With PBE, we obtain for NdSe (Fm-3m) (on the lattice of NdTe) (remark: without LO-TO splitting) a highest-frequency Γ mode without LO–TO splitting of 105 1/cm. With PBE, we obtain for strontium aluminum niobate (P4/mmm, No. 123) (+1.5% uniaxial strain parallel to [100]) a mh* (harmonic average over directions) of 1.270 mₑ, a strain energy per atom of 2.478 meV per atom and a uniaxial stress σ (positive in tension) of 4.130 GPa. With PBEsol, we obtain for Ag₂Ga₂SeTe₃ (Fmm2, No. 42) a ΔEf of -0.09 eV/atom. Calculations on CoNiGeSi (Pmm2, No. 25) (biaxially strained by -2.4% in the (010) plane) with PBEsol yield an electronic DOS in a window of about ±0.2 eV centered on the Fermi energy of 0.495 states/eV per atom, a mean Fermi speed of 3.254 10⁵ m/s, a strain energy per atom of 10.54 meV per atom and a ⟨σ∥⟩ (tension positive) of -6.601 GPa. Calculations on Sn3Si (P-6m2) with PBEsol yield a ρ_calc of 5.218 g/cm³, a mean nearest-neighbour (NN) spacing of 2.640 angstrom, an a of 4.399 angstrom, a c-axis length of 14.60 angstrom and an average Sn-site bond length (4 nearest neighbors) of 2.749 angstrom. With MACE-MPA-0 (machine-learned potential), we obtain for Li₂TaPO₆ (R3, No. 146) a G_VRH of 120.7 GPa, a Young's modulus (Voigt–Reuss–Hill average) of 288.3 GPa, a c11 of 299.8 GPa, a c12 of 50.71 GPa, a c13 of 98.50 GPa and a c33 of 330.4 GPa. Calculations on SrCaTiO₄ (I4mm, No. 107) with MACE-MPA-0 (machine-learned potential) (remark: without LO-TO splitting) yield a highest-frequency Γ mode without LO–TO splitting of 581 1/cm. Calculations on SrCa₂Pd₃O₆ (Cmmm, No. 65) with PBE yield a mean atomic volume of 13.5 Å^3/atom. With LDA, we obtain for WMo₃Te₈ (Pmm2, No. 25) (remark: doubtful) a me* of 0.54 mₑ. With PBE, we obtain for Mg₇Tb₁₃Co₄ (R3m, No. 160) an a of 9.541 angstrom and a c-axis length of 23.24 angstrom. Calculations on In4TeSeS2 (P3m1) (+1.5% biaxial strain in the (0001) plane) with PBE+D3(BJ) yield an εzz (z normal to the (0001) plane) of -1.294 %. Calculations on AuPbO2 (P63/mmc) (-1.6% uniaxial strain along [0001]) with PBE yield a mean atomic volume of 19.0 Å^3/atom. Calculations on La₂PbTiO₆ (R3̄, No. 148) with PBEsol yield a ΔEf of -2.90 eV/atom. With PBE0@PBE, we obtain for GeSiO₄ (Cc, No. 9) (biaxially strained by +1.6% in the (001) plane) a calculated minimum direct band gap of 6.771 eV. With PBEsol, we obtain for a sheet of HfSnSe4 (remark: without LO-TO splitting) a highest-frequency Γ mode without LO–TO splitting of 230 1/cm. With PBE, we obtain for In₅P₄As (I4̄, No. 82) (at a pressure of 4 GPa) a mean atomic volume of 25.3 Å^3/atom. Calculations on hexagonal Laves phase TaCr₂ (at a pressure of 20 GPa) with PBEsol yield a volume change of -6.474 %. Calculations on tungsten(IV) sulfide (P6₃/mmc, No. 194) with GW (G₀W₀@PBE) yield a calculated band gap Eg of 1.27 eV. In the lab, WS2 (P63/mmc) shows a band gap of 1.32 eV (indirect, bulk). Calculations on zinc-blende SiGe (biaxially strained by +3.6% in the (110) plane) with HSEsol yield a calculated minimum direct band gap of 1.469 eV. Calculations on lanthanum scandium oxide (P6₃/mmc, No. 194) (+2% uniaxial strain parallel to [0001]) with MACE-MPA-0 (machine-learned potential) yield a mean atomic volume of 15.4 Å^3/atom. In the lab, unstrained LaScO3 (Pnma) shows a volume of 13.31 Å³/atom (diffraction). Calculations on Cs₃MgCo₂F₉ (P6₃/mmc, No. 194) with r²SCAN yield a largest atomic spin magnetic moment of 2.740 Bohr magnetons. Calculations on Cd₂HgTe₃ (I4̄m2, No. 119) with PBE (remark: without LO-TO splitting) yield a highest-frequency Γ mode without LO–TO splitting of 152 1/cm. With PET-OMat-S (machine-learned potential), we obtain for MnRu₃ (R3̄m, No. 166) (remark: not the ground state) a min. optical phonon freq. at Γ (imag. as negative) of -198.0 1/cm. With r²SCAN, we obtain for ω-Ta (P6/mmm) (remark: doubtful: it includes the strain energy of another functional's geometry) a ΔE vs. BCC of 241.0 meV per atom.